DFT results

DFT (PBEsol) predicts that rhombohedral CsRbK2ZnAs2 (R3m) (remark: without LO-TO splitting) has a highest zone-center phonon frequency of 325 cm⁻¹.

DFT (r2SCAN) gives orthorhombic Li3Cu (Pmm2) a density of states within about 0.2 eV of the Fermi level of 0.370 states/eV per atom, a mean Fermi velocity of 7.682 10⁵ m/s, a Drude plasma energy (mean over directions) of 6.548 eV and a resistivity times mean free path, ρλ (mean over directions) of 9.895 10⁻¹⁶ Ω m².

BEEF-vdW gives cubic RhCoAl2 (Fm-3m) (remark: without LO-TO splitting) a highest zone-center phonon frequency of 337 cm⁻¹.

DFT (PBEsol) predicts that rhombohedral Ba2SrH3O3Br3 (R3) has a formation energy of -2.1 eV per atom.

Experimentally, Bi (R-3m) has a volume of 35.38 Å³/atom (diffraction). DFT (PBEsol) predicts that rhombohedral bismuth has a volume of 35 Å³ per atom.

hybrid DFT (HSE06) predicts that monoclinic ScBiSe3 (P2_1/m) has a lattice constant a of 6.709 Å, a lattice constant b of 3.988 Å, a lattice constant c of 11.09 Å, a density of 5.677 g/cm³, a mean distance to the nearest neighbour of 2.720 Å and a β of the conventional cell of 104.6 °.

DFT (PBEsol) predicts that Ta3W5 (I-4m2) has a lowest optical phonon at the zone centre (negative if imaginary) of 124.5 cm⁻¹, a resistivity from phonons at 300 K (in the basal plane) of 3.926 μΩ cm, a resistivity from phonons at 300 K (along c) of 4.738 μΩ cm, an electron-phonon coupling constant λ of 0.185 and an electrons' mean free path at 300 K of 23.02 nm.

DFT (PBEsol) gives orthorhombic Hg3BeSeTe3 (Pmm2) a lowest optical phonon at the zone centre (negative if imaginary) of 20.54 cm⁻¹.

r2SCAN+D3(BJ) predicts that monoclinic HfZrPt2S6Se2 (Cm) has a mean distance from Zr to its 6 nearest neighbours of 2.558 Å and a mean distance from Hf to its 6 nearest neighbours of 2.538 Å.

PBEsol+DMFT predicts that trigonal ZrVI6 (P-31m) (under an applied pressure of 8 GPa) (remark: not the ground state) has a largest lasting moment of a d shell in the paramagnet of 2.910 μB and a largest instantaneous moment of a d shell of 3.088 μB.

r2SCAN+D4 predicts that orthorhombic BaCdO2 (Pnma) (using the SrCdO2 cell parameters) has a lowest optical phonon at the zone centre (negative if imaginary) of 66.90 cm⁻¹, a mean electronic relative permittivity of 4.681 and a long-wavelength refractive index (mean over directions) of 2.164.

PET-MAD-S 1.6 (machine-learned potential) gives hexagonal HfNbCN (P-6m2) a formation energy of -1.2 eV per atom.